Computed values

1. SiO2 (space group P6222), +0.75% uniaxial strain along [1-100]: BKS (force field) volume per atom 13.8 Å³ per atom [expt.: unstrained SiO2 (P6222): volume 13.23 Å³/atom (diffraction)]
2. ordered ZnS₀.₅Se₀.₅ (space group P3m1): PET-OMat-S (machine-learned potential) volume per atom 21.9 Å³ per atom
3. SnHfO₄ (space group I4₁/a): PET-OMat-S (machine-learned potential) volume per atom 11.6 Å³ per atom
4. AlFeBi₂O₆ (space group P4/mmm), under 1.5 GPa pressure: SevenNet-l3i5 (machine-learned potential) volume per atom 11.3 Å³ per atom
5. tantalum arsenide (TaAs) (space group Fm3̄m): r2SCAN volume per atom 18.1 Å³ per atom
6. Nb₅TaTiN₇ (space group Cm): PBE volume per atom 10.7 Å³ per atom
7. rutile titanium dioxide: PBEsol volume per atom 10.3 Å³ per atom [expt.: volume 10.41 Å³/atom (diffraction)]
8. face-centered cubic silver: PET-OMAD-S (machine-learned potential) volume per atom 16.6 Å³ per atom [expt.: volume 16.87 Å³/atom (diffraction)]
9. tetragonal tungsten disilicide: PBE volume per atom 13.6 Å³ per atom [expt.: volume 13.48 Å³/atom (diffraction)]
10. Zn₃SSe₂ (space group I4̄m2), -1% strain applied along the [001] axis: Stillinger-Weber (force field) volume per atom 21.8 Å³ per atom
11. ZrHfBa₂O₆ (space group P4/mmm): SevenNet-0 (machine-learned potential) volume per atom 15.1 Å³ per atom
12. CSi₃ (space group P3m1): PBEsol volume per atom 14.4 Å³ per atom
13. Sn₂Cd₂S₃Te (space group P3m1): PBE+D3(BJ) volume per atom 29.4 Å³ per atom
14. ZrCl4 (space group P2/c): optB88-vdW volume per atom 27.1 Å³ per atom [expt.: volume 27.82 Å³/atom (diffraction)]
15. tetragonal pentamolybdenum trisilicide, (001)-plane biaxial strain: -0.5%: MACE-MPA-0 (machine-learned potential) volume per atom 14.2 Å³ per atom [expt.: unstrained Mo5Si3 (I4/mcm): volume 14.17 Å³/atom (diffraction)]
16. strontium digallide (SrGa₂) (space group P6/mmm), -4.5% strain applied along the [11̄00] axis: r2SCAN volume per atom 24.9 Å³ per atom